ZnAlSbS (#160) was studied in PET-OMAD-S (machine-learned potential), where its elastic constant C44 equals 26.59 GPa, its Poisson's ratio (Hill average) equals 0.288, its longitudinal speed of sound in a polycrystal equals 4.651 km/s, its transverse speed of sound in a polycrystal equals 2.539 km/s and its elastic Debye temperature equals 291.4 K.
Ti<sub>3</sub>NbAl<sub>4</sub> (#5) was studied in r2SCAN+SOC (remark: doubtful: the average over energy may be far from the value at the Fermi level itself, and can even change the other way), where its density of states within about 0.2 eV of the Fermi level equals 0.726 states/eV per atom.
Mg<sub>2</sub>Ge<sub>2</sub>PBi<sub>3</sub> (#5) was studied in AM05, where its volume equals 31.1 Å³ per atom.
MgHg<sub>2</sub>MnTe<sub>4</sub> (#115) was studied in r2SCAN+SOC (remark: not the ground state), where its net magnetic moment equals 0.62 μB per atom.
CsPb<sub>2</sub>F<sub>5</sub> (#139) (uniaxial [100] strain of +1.6%) was studied in WC, where its volume equals 19.1 Å³ per atom.
Within hybrid DFT (HSE06), Cs<sub>2</sub>FeCdC<sub>6</sub>N<sub>6</sub> (#225) is found to have a calculated smallest direct gap of 5.874 eV.
Within DFT-PBEsol, InB<sub>3</sub>N<sub>4</sub> (#215) is found to have a calculated smallest direct gap of 3.388 eV.
SnSi<sub>3</sub> (#115) (at a pressure of 2 GPa) was studied in PBEsol+SOC, where its lowest optical phonon at the zone centre (negative if imaginary) equals 78.76 cm⁻¹.
Within MS-B86bl, Ag<sub>2</sub>GeTe<sub>3</sub> (#44) (remark: doubtful: it includes the strain energy of another functional's geometry) is found to have a formation energy of -0.08 eV per atom.
Measurements on unstrained MoTe2 (P63/mmc) find a smallest direct gap of 1.06 eV (spectroscopic ellipsometry). 2H-MoTe2 (P63/mmc) (+2% biaxial strain in the (0001) plane, other dimensions held) was studied in DFT (LDA), where its calculated smallest direct gap equals 0.852 eV.
Sr<sub>2</sub>NF (strontium nitride fluoride) (#227) was studied in DFT-PBEsol, where its bulk modulus equals 62 GPa.
CuCNSe (#160) (cell parameters taken from CuCNS) was studied in DFT-PBEsol, where its lowest optical phonon at the zone centre (negative if imaginary) equals 87.41 cm⁻¹, its mean electronic relative permittivity equals 5.566, its long-wavelength refractive index (mean over directions) equals 2.359 and its birefringence (extraordinary less ordinary index) equals 0.521.
Nb<sub>2</sub>TaMo (#35) was studied in rev-vdW-DF2, where its volume equals 17.3 Å³ per atom.
SrPb<sub>2</sub>O<sub>2</sub>I<sub>2</sub> (#12) was studied in vdW-DF-cx, where its formation energy equals -1.67 eV per atom.
Sr<sub>5</sub>Te<sub>4</sub>Se (#12) was studied in DFT (r2SCAN), where its formation energy equals -2.10 eV per atom.
Within DFT (LDA), Os<sub>2</sub>AlInO<sub>8</sub> (#2) (remark: doubtful) is found to have a formation energy of -1.91 eV per atom.
CsPSSe<sub>2</sub> (#71) (uniaxial [100] strain of -0.8%) was studied in hybrid DFT (HSE06), where its volume equals 35.7 Å³ per atom.
V<sub>8</sub>Pd (#139) (at a pressure of 3 GPa) was studied in DFT (r2SCAN), where its volume equals 13.2 Å³ per atom.
When unstrained ZnS (β, zincblende, F-43m) is measured, the band gap is 3.84 eV. Within LC-ωPBE, ZnS (zinc(II) sulfide) (#156) (sheared by +3.6% between the [0001] and [1-100] axes) is found to have a calculated band gap of 8.33 eV.
SrTe3 (P4/mbm) was studied in TASK (remark: doubtful: the cell's symmetry or starting geometry may have kept it from a lower structure), where its hole mass (harmonic mean over directions) equals 0.498 m_e.
Within DFT (LDA), Sc<sub>3</sub>MgAg<sub>2</sub> (#123) (remark: doubtful: it includes the strain energy of another functional's geometry) is found to have a formation energy of -0.20 eV per atom.
LaZr3 (P-6m2) was studied in PET-OMat-S (machine-learned potential), where its formation energy equals 0.12 eV per atom.
Within hybrid DFT (HSE06), HfTa<sub>2</sub>C<sub>2</sub> (#71) is found to have a volume of 13.7 Å³ per atom.
Within OFR2, CaYIr<sub>4</sub> (#216) ((001) in-plane biaxial strain of +3%) is found to have a volume of 18.1 Å³ per atom.
Within DFT-PBEsol, In<sub>2</sub>GaAlSb<sub>4</sub> (#121) is found to have a lowest optical phonon at the zone centre (negative if imaginary) of 44.49 cm⁻¹, a mean lattice thermal conductivity at 300 K of 11.42 W/(m K), a lattice thermal conductivity across the c axis at 300 K of 11.98 W/(m K), a lattice thermal conductivity along the c axis at 300 K of 10.31 W/(m K) and a mean lattice thermal conductivity at 300 K with a single isotope of each element of 11.49 W/(m K).
Experimentally, unstrained MnRh (Pm-3m) has a volume of 14.20 Å³/atom (diffraction). CsCl-type MnRh ((110) in-plane biaxial strain of +2.4%) was studied in hybrid DFT (HSE06), where its volume equals 15.1 Å³ per atom.
In experiments on NaYS2 (R-3m), the volume is 22.49 Å³/atom (302 K, diffraction). Within DFT (LDA), NaYS2 (P-3m1) is found to have a volume of 21.7 Å³ per atom.
MgB<sub>2</sub>Se<sub>2</sub>S<sub>2</sub> (#8) was studied in DFT-PBEsol, where its bulk modulus equals 37 GPa.
Co<sub>2</sub>AlGe<sub>2</sub> (#164) was studied in DFT (r2SCAN), where its density of states within about 0.2 eV of the Fermi level equals 0.377 states/eV per atom.
Within hybrid DFT (HSE06), Fr<sub>2</sub>WOCl<sub>5</sub> (#107) (at a pressure of 4 GPa) is found to have a calculated band gap of 0.00 eV.
Within DFT-PBEsol, Ba<sub>2</sub>RuRhSn<sub>2</sub> (#115) is found to have a formation energy of -0.46 eV per atom.
Within DFT-PBEsol, SrCoS<sub>2</sub>O<sub>8</sub> (#12) (cell parameters taken from BaCoS<sub>2</sub>O<sub>8</sub>) is found to have a largest spin moment on one atom of 2.554 μB.